DFT results

AlPS2Te2 (space group C2, No. 5) by PET-OMAD-S+D3(BJ) (machine-learned potential) -> atomic volume 26 Å³ per atom
t-hafnium dioxide, -1.5% biaxial strain in the (110) plane by GGA-PBE -> a-axis lattice constant 3.572 angstrom, c-axis lattice parameter 5.154 angstrom, ρ 10.63 g/cc, ⟨dNN⟩ 2.063 angstrom, shortest bond length from O to its first coordination sphere 2.063 angstrom, d_max from O to its first coordination shell 2.063 angstrom [measured: unstrained HfO2 (tetragonal, P42/nmc): density = 10.01 g/cm³ (high-temperature phase)]
SrPbRu2O6 (space group Imm2, No. 44) by GGA-PBE -> density of states within about 0.2 eV of the Fermi energy 0.479 states/eV per atom, near-EF spin polarization -34.90 %, maximum site-projected spin moment 1.277 μB
hafnium monosilicide (HfSi) (space group Cmmm, No. 65) by LDA -> atomic volume 17 Å³ per atom [measured: HfSi (Pnma): volume = 16.97 Å³/atom (diffraction)]
TaNb4N5 (space group C2/m, No. 12), at 10 GPa by r²SCAN -> atomic volume 11 Å³ per atom
α-germanium by PBE+D3(BJ) -> bulk modulus K 63 GPa [measured: bulk modulus = 75.8 GPa]
HfZrTi2Mo8 (space group P3m1, No. 156) by GGA-PBEsol -> density of states within about 0.4 eV of the Fermi energy 0.770 states/eV per atom
Li3Zn2Bi2 (space group C2/m, No. 12) by GGA-PBEsol -> E_form -0.3 eV per atom
PbZrO3 (space group Amm2), -0.75% uniaxial strain along [010] by HSE06@PBE -> theoretical Eg 3.7 eV
Sr2ZrSnO6 (space group I4/m, No. 87), +2.25% biaxial strain in the (001) plane by GGA-PBEsol -> electron band mass 0.51 m_0
Na4FeO3 (space group Cc, No. 9) by r²SCAN -> theoretical Eg 1.0 eV
L12 Ni3Ge, on the lattice of Ni3Mn by PBE+D2 -> ⟨vF⟩ 1.651 10⁵ m/s, maximum site-projected spin moment 0.000 μB